Computed values

* Ba2Ag2SeTeF2 (P4mm), +1.5% biaxial strain in the (100) plane: r2SCAN+D3(BJ)-ATM energy relative to the unstrained structure 2.987 meV per atom, ⟨σ_∥⟩ (tension positive) 1.335 GPa
* SnMoS2Se2 (P-6m2), on the lattice of TiMoS2Se2: GGA-PBEsol calculated minimum direct band gap 1.008 eV
* tetragonal SrMgCd₅ (I4̄m2, No. 119): r²SCAN volume 23.7 Å^3/atom
* BiAsSeTe2 (P2/m): HSE06+D3(BJ) calculated bandgap energy 0.31 eV
* orthorhombic ordered Sn₀.₂₅Si₀.₇₅O₂ (Pmmm, No. 47): r²SCAN direction-averaged hole mass m_h (harmonic mean) 1.395 m₀, Voigt–Reuss–Hill shear modulus 167.8 GPa, E_Hill 419.1 GPa, ν_H 0.249, polycrystalline P-wave velocity 9.880 km s⁻¹
* tetragonal germanium ditelluride (GeTe₂) (I4/mmm, No. 139): DFT-LDA (remark: doubtful: it includes the strain energy of another functional's geometry) heat of formation 0.08 eV atom⁻¹
* 2H-tungsten(IV) selenide, +0.5% strain applied along the [112̄0] axis: MACE-MPA-0+D3(BJ) (machine-learned potential) volume 20.7 Å^3/atom [experiment: unstrained WSe2 (P63/mmc): volume 20.15 Å³/atom (diffraction)]
* cubic LiRhNiIn (F4̄3m, No. 216): HSE calculated bandgap energy 0.00 eV
* monoclinic GaSn₂ (C2/m, No. 12): r2SCAN+D3(BJ)-ATM heat of formation 0.21 eV atom⁻¹
* cubic Rb₂PbZnF₆ (Fm3̄m, No. 225): vdW-DF frequency of the lowest Γ-point optical mode (negative values denote imaginary frequencies) -106.7 cm-1
* Hf3Se3S2Te (P1): r2SCAN+D3(BJ) heat of formation -1.56 eV atom⁻¹
* indium orthovanadate-V, -3% (001) biaxial strain: MACE-MPA-0 (machine-learned potential) energy relative to the unstrained structure 16.95 meV per atom, ⟨σ_∥⟩ (tension positive) -8.329 GPa
* tetragonal NbVAu₂ (P4/mmm, No. 123), +1.5% (110) biaxial strain: GGA-PBEsol (remark: without LO-TO splitting) maximum zone-center phonon frequency (no LO-TO splitting) 216 cm-1
* cubic ZrNi₄Zn (F4̄3m, No. 216): r2SCAN+rVV10 heat of formation -0.41 eV atom⁻¹
* tetragonal Pd₂PtSn (P4/mmm, No. 123), -1.5% (001) biaxial strain: rVV10 (remark: doubtful: the average over energy may be far from the value at the Fermi level itself, and can even change the other way) near-Fermi-level density of states (DOS, window half-width ≈ 0.2 eV) 0.301 states/eV per atom
* RbAuSeTe2 (C2/c): GGA-PBEsol volume 33.1 Å^3/atom
* monoclinic Al₂Se₅ (C2/m, No. 12): SCAN+rVV10 volume 25.0 Å^3/atom
* orthorhombic CsRb₂MgBr₅ (Immm, No. 71): PET-MAD-S 1.6+D3(BJ) (machine-learned potential) Voigt–Reuss–Hill shear modulus 8.24 GPa, E_Hill 21.33 GPa, ν_H 0.295, polycrystalline P-wave velocity 2.767 km s⁻¹, polycrystalline transverse sound velocity 1.492 km s⁻¹, Debye temperature derived from elastic moduli 149.8 K
* monoclinic zirconium trisulphide (ZrS₃) (P2₁/m, No. 11), -3% strain applied along the [010] axis: PET-OMat-S+D3(BJ) (machine-learned potential) frequency of the lowest Γ-point optical mode (negative values denote imaginary frequencies) 75.29 cm-1
* monoclinic Ca₆SeTe₃S₂ (C2, No. 5): HSE average distance from Te to its 6 nearest neighbors 3.123 Å, average distance from S to its 6 nearest neighbors 2.956 Å
* trigonal Ga₂AlAsSb₂ (P3m1, No. 156): HSE frequency of the lowest Γ-point optical mode (negative values denote imaginary frequencies) 47.87 cm-1
* tetragonal CdGaSn₂ (P4/mmm, No. 123): r2SCAN+D3(BJ) volume 23.2 Å^3/atom
* TiNb2Si2 (P4/mbm): GGA-PBEsol heat of formation -0.83 eV atom⁻¹
* trigonal Ca₂MgS₃ (P3̄m1, No. 164): r²SCAN volume 21.2 Å^3/atom